[SevenNet-0 (machine-learned potential)] Cr5 Mg1 Se8 in F-43m: volume per atom = 21.9 Å³/atom
[r2SCAN] LaPtGe2 in P21/m, neutral Ge vacancy (4-fold site), 32-atom cell, from the pure elements: E_f = 1.39 eV
[PBEsol] uranium dibismuthide in P4/nmm, (100) surface plane, 4.4 Å film (remark: not the ground state): electron work function = 4.56 eV
[optB86b-vdW] Al4 Nb1 Ni2 Ru3 in Amm2, (010) surface plane, 8.4 Å film (remark: doubtful: it includes the strain energy of another functional's geometry): surface energy γ = 2.30 J/m^2
[HSE06] Ni3AgIn2 in P-6m2, neutral Ni vacancy, 36-atom cell: electronic density of states near the Fermi level (within about 0.4 eV) = 0.432 states/eV per atom
[PBEsol] Bi1 O6 Sn1 Sr2 in Fm-3m: electronic density of states near the Fermi level (within about 0.4 eV) = 0.103 states/eV per atom, highest Γ-point phonon frequency of the simulation cell = 699.2 cm-1
[HSE06] Cr1 Hf2 In1 in P4/mmm, (110) surface plane, 4.6 Å film (remark: doubtful: it includes the strain energy of another functional's geometry): surface energy γ = 1.98 J/m^2
[r2SCAN] IrNi3CuAl5 in P4mm, neutral Al-on-Ni antisite (next to 8 Al), 40-atom cell: electronic density of states near the Fermi level (within about 0.4 eV) = 0.271 states/eV per atom
[r2SCAN] Ge6 Ir7 Sc4 in Im-3m, substitutional silver on the iridium site (6-fold site), 7.14% Ag: electronic density of states near the Fermi level (within about 0.4 eV) = 0.385 states/eV per atom
[r2SCAN] Ga1 Ir4 La2 Si3 in P-4m2, neutral gallium antisite on the silicon site (5-fold site), 30-atom cell: electronic density of states near the Fermi level (within about 0.4 eV) = 0.518 states/eV per atom
[rev-vdW-DF2] CaPdGa11 in P-1, neutral Ga vacancy (10-fold site), 26-atom cell, from the pure elements (remark: doubtful: it includes the strain energy of another functional's geometry): E_f = -0.29 eV
[PET-OMAD-S (machine-learned potential)] La5RuSe4 in I4/m: volume per atom = 27.2 Å³/atom
[optB88-vdW] As2 Bi1 Sc4 in P2_1/m, substitutional tin on the bismuth site, 1 in 4 (remark: doubtful: it includes the strain energy of another functional's geometry): substitution energy = 0.22 eV
[r2SCAN] Sc2PbHfO6 in R3, Mg substituting for Sc (site 2 of 2), 1 in 8: calculated widest band gap in the vicinity of the Fermi level = 3.073 eV, calculated ε(lowest unoccupied) − ε(highest occupied) = 0.242 eV
[SevenNet-l3i5+D3(BJ) (machine-learned potential)] In8Te2Se3S3 in Cm: volume per atom = 30.2 Å³/atom
[HSE06] Al1 Bi2 Ga1 in R3m, (11-20) surface plane, 4.5 Å film: calculated bandgap energy = 1.38 eV
[HSE06] CaNiPt3O8 in R-3m: calculated widest band gap in the vicinity of the Fermi level = 3.651 eV, calculated ε(lowest unoccupied) − ε(highest occupied) = 3.651 eV, maximum local spin moment = 1.764 μB
[r2SCAN] C1 N4 Nb1 Zr4 in R-3m, neutral niobium antisite on the zirconium site (next to 6 N), 30-atom cell: mean outward relaxation of the nearest neighbours around the defect = 0.048 Å, maximum displacement of a host atom from its unrelaxed position = 0.206 Å
[PBEsol+DMFT] Fe1 Pd4 Pt4 in I4/mmm, neutral interstitial carbon, 27-atom cell: long-time d-shell moment in the paramagnet (maximum over sites) = 2.957 μB, largest instantaneous d-electron local moment = 3.094 μB
[HISS] cubic barium difluoride: volume per atom = 19.8 Å³/atom; vs observed: volume 19.86 Å³/atom (diffraction)
[LDA] Al12 Cr1 in Im-3, (001) surface plane, 7.5 Å film: electronic density of states near the Fermi level (within about 0.2 eV) = 0.468 states/eV per atom, maximum local spin moment = 0.917 μB
[MACE-MPA-0 (machine-learned potential)] calcium dioxide in Immm: bulk modulus = 95 GPa
[PBEsol] B2 P1 Sb1 in R3m, neutral antimony vacancy (site 1 of 2), 32-atom cell, from the pure elements: E_f = 4.14 eV
[SG4] Ir1 P1 Zr2 in P2_1/m, (010) surface plane, 7.6 Å film (remark: doubtful: it includes the strain energy of another functional's geometry): surface energy γ = 2.10 J/m^2